Calculated properties

CaF2-type PtAl$_2$(110), 8.3 Å film by PBEsol -> density of states within about 0.2 eV of the Fermi energy 0.437 states/eV per atom
GaAlAsSb (Pm) by SevenNet-l3i5 (machine-learned potential) -> heat of formation -0.3 eV per atom
CoNi$_4$Si$_{10}$ (I4/mmm) by PBE -> density of states within about 0.4 eV of the Fermi energy 0.251 states/eV per atom
CoCrS2Br2 (Pmm2), sheet, 1 layer by rVV10 (remark: doubtful) -> density of states within about 0.2 eV of the Fermi energy 0.205 states/eV per atom, spin polarization near E$_F$ 48.71 %
TiVP4O14 (P1), neutral O interstitial, 40-atom cell by PBE -> maximum change in position of a host atom 0.851 Å
BaSrCoMnO$_5$ (Pmmm) by LDA+U -> magnetic moment per atom 0.7 μB/atom
Pt2GeSi (Pmc21) by PBE -> length of lattice vector a 3.700 Å, lattice parameter b 6.083 Å, c lattice constant 5.744 Å, crystallographic density D$_x$ 12.61 g/cm^3, mean nearest-neighbor separation 2.449 Å, average distance between Pt and its 10 nearest neighbours 2.739 Å
ordered Mg$_{0.75}$Zn$_{0.25}$O (P4/mmm), copper atom occupying a zinc lattice site, 1 in 4 by MACE-MPA-0+D3(BJ) (machine-learned potential) -> substitution energy 1.8 eV
AlB2N2P (Imm2), neutral B vacancy (next to 4 N), 30-atom cell, from the pure elements by revTPSS (remark: doubtful: it includes the strain energy of another functional's geometry) -> formation energy E$_f$ -0.7 eV
monoclinic ZnWO$_4$(001), 12.3 Å film by MS2 (remark: doubtful: it includes the strain energy of another functional's geometry) -> surface energy 1.1 J/m2
ZnTe (P6$_3$mc) by HSE06@PBE -> calculated electronic band gap 2.3 eV; vs expt.: ZnTe (F-43m): band gap 2.39 eV (2 K)
rock-salt SnAs(001), 17.2 Å film by SevenNet-0 (machine-learned potential) -> surface energy 0.2 J/m2
ordered NiP$_{0.5}$As$_{0.5}$ (C2/m), neutral nickel vacancy (next to 2 As, 2 Ni and 4 P), 32-atom cell, from the pure elements by PET-OMat-S (machine-learned potential) -> formation energy E$_f$ 1.1 eV
B1 ScN(001), 8.9 Å film by PW91 (remark: doubtful: so small a gap may close between the k-points) -> calculated electronic band gap 0.0 eV; vs expt.: bulk ScN (Fm-3m): band gap 0.9 eV
bcc In(110), 15.7 Å film by PBEsol -> surface energy 0.4 J/m2; vs expt.: In (phase not stated): mean surface energy 0.674 J/m² (high temperature, printed temperature unit doubtful)
InGa$_2$As$_3$(11-20) (P3m1), 6.3 Å film by PBE -> calculated electronic band gap 0.5 eV